Within revPBE, tetragonal STO (I4/mcm) is found to have an energy difference ΔE with respect to the P63/mmc phase of -35.99 meV per atom.
CoAg (Cmmm) was studied in PET-OMat-S (machine-learned potential) (remark: without LO-TO splitting), where its maximum zone-center phonon frequency (no LO-TO splitting) equals 213 cm-1.
Within optB88-vdW, a nanosheet of ZrSSe (+3% biaxial strain in its plane) is found to have a calculated minimum direct energy gap of 1.282 eV.
Within PW91, FeCo (Pm-3m) (on the lattice of TiCo) is found to have a magnetic moment per atom of 2.34 μB per atom. In experiments on unstrained Fe0.5Co0.5 (Pm-3m), the saturation moment per atom is 2.42 μB (magnetization).
A nanosheet of indium monotelluride (InTe) (+0.5% biaxial strain in its plane) was studied in PBE, where its hole effective mass mh* harmonically averaged over directions equals 2.773 m_e, its E_strained − E_unstrained equals 0.222 meV per atom and its mean normal membrane stress (tension positive) equals 0.257 N/m.
Within LDA, berndtite (tin(IV) sulfide) (P-3m1) (-0.8% biaxial strain in the (0001) plane) is found to have a calculated minimum direct energy gap of 1.570 eV. Experiment gives unstrained SnS2 (CdI2 type, P-3m1) a smallest direct gap of 2.88 eV (single crystal, forbidden direct transitions, optical absorption).
A nanosheet of Pb₃GeSe₄ was studied in PBE, where its a-axis length equals 7.395 Å, its mean nearest-neighbor separation equals 2.799 Å and its thickness between the outermost atoms equals 2.529 Å.
Within r2SCAN+rVV10, ZrTaNb2N4 (P-6m2) is found to have an electronic density of states near the Fermi level (within about 0.2 eV) of 0.227 states/eV per atom.